Simulation summary

Crystal & Space group & System & Functional & Result & measured \\
\hline
LiAlS2 & P41212 & - & GGA-PBE & volume 20.9 Å3/atom & - \\
SrBiSb & P21/m & - & r²SCAN & E_form -0.74 eV per atom & - \\
RhMo(OH)6 & R3 & - & r2SCAN+U+rVV10 & calculated VBM–CBM gap 2.65 eV & - \\
AuSn2 & Pa-3 & - & r²SCAN & volume 25.1 Å3/atom & AuSn2 (Pbca): volume 23.88 Å³/atom (diffraction) \\
UMn4P2 & P42/mnm & - & GGA-PBE & net magnetization 0.00 μ_B/atom & - \\
Re3S2Br5 & P-1 & treated as non-magnetic & GGA-PBE & E_form -0.52 eV per atom & - \\
CaGa2Te4 & I-4 & - & r2SCAN+rVV10 & E_form -0.75 eV per atom & - \\
phase III potassium nitrate & - & - & HSE & calculated smallest direct gap 5.12 eV & - \\
LiNpCu2P2 & P-3m1 & - & r²SCAN & shear modulus μ 59 GPa; Young's modulus E 147 GPa & - \\
KAg2F6 & P4/m & - & r²SCAN & ρ_calc 4.05 g/cm³; energy above the lowest-energy combination of other phases 23 meV per atom; cohesive energy 3.02 eV per atom; density of states at the Fermi level 0.12 per eV per atom & - \\
ordered GaSe0.75S0.25 & P3m1 & - & HSE & calculated VBM–CBM gap 2.11 eV & - \\
Tl4Fe3Cl12 & I4/m & - & r2SCAN+U+rVV10 & largest site-resolved magnetic moment 3.96 Bohr magnetons; volume magnetization μ0M 0.00 T; energy advantage of parallel spin alignment over the best alternative arrangement -141.2 meV per magnetic atom & - \\
Mo2Ru6H3 & P-3m1 & - & GGA-PBE & E_form -0.07 eV per atom & - \\
Cs3MoF6 & P-31c & - & GGA-PBE & ρ_calc 3.83 g/cm³; energy above the lowest-energy combination of other phases 12 meV per atom; cohesive energy 4.15 eV per atom & - \\
AuInSn & F-43m & - & r²SCAN & ρ_calc 9.77 g/cm³; energy above the lowest-energy combination of other phases 10 meV per atom; cohesive energy 3.22 eV per atom; density of states at the Fermi level 0.31 per eV per atom & - \\
EuAsCl & Pnma & - & GGA-PBE & largest site-resolved magnetic moment 6.78 Bohr magnetons; volume magnetization μ0M 0.00 T; energy advantage of parallel spin alignment over the best alternative arrangement -7 meV per magnetic atom & - \\